First-principles data

Within DFT (r2SCAN), Fe5Si3 in P63/mcm is found to have a shear modulus of 75.3 GPa and a Young's modulus of 199 GPa. Experimentally, it has a Young's modulus of 225 GPa (polycrystal, 273 K, flexural resonance).
Within r²SCAN+rVV10, ThPrSbSe in #160 (remark: 4f levels left out) is found to have a calculated band gap of 0.00 eV.
BiLaBa2O6 in #12 was studied in DFT (PBE), where its volume equals 17.4 Å³ per atom.
La4AsP2 in #122 was studied in hybrid DFT (HSE06), where its calculated band gap equals 0.00 eV.
AuPtCr2 in #65 was studied in DFT (PBE), where its largest atomic moment equals 2.99 μB, its magnetisation equals 0.00 T, its size of the spin polarisation at Fermi level equals 0.0 % and its lead of parallel spins over the best other order equals -505 meV per magnetic atom.
Within DFT (PBE), LiNiSi2 in Cmcm is found to have a density of 3.87 g/cm³, an energy above competing phases of -49 meV/atom, a cohesive energy of 4.28 eV/atom and a states at Fermi level of 0.22 per eV per atom.
Rb3Cu2Ge2Cl13 in Cm was studied in r²SCAN+rVV10, where its formation energy equals -1.38 eV per atom.
antifluorite Li2Te was studied in PBEsol's bands and phonons, by Fröhlich's formula, where its Fröhlich coupling α of the more strongly coupled carrier equals 1.4.
Within DFT (r2SCAN), MoHfSi in #62 is found to have a net magnetic moment of 0.00 μB per atom.
MnCsO2 in #122 was studied in hybrid DFT (HSE06), where its band gap by HSE06 equals 0.00 eV.
Within r²SCAN+U, TcVSr2O6 in #87 is found to have a net magnetic moment of 0.00 μB per atom.
Within DFT (r2SCAN), Ti3C2N in #164 is found to have a density of 5.07 g/cm³, an energy above competing phases of 7 meV/atom, a cohesive energy of 7.01 eV/atom and a states at Fermi level of 0.22 per eV per atom.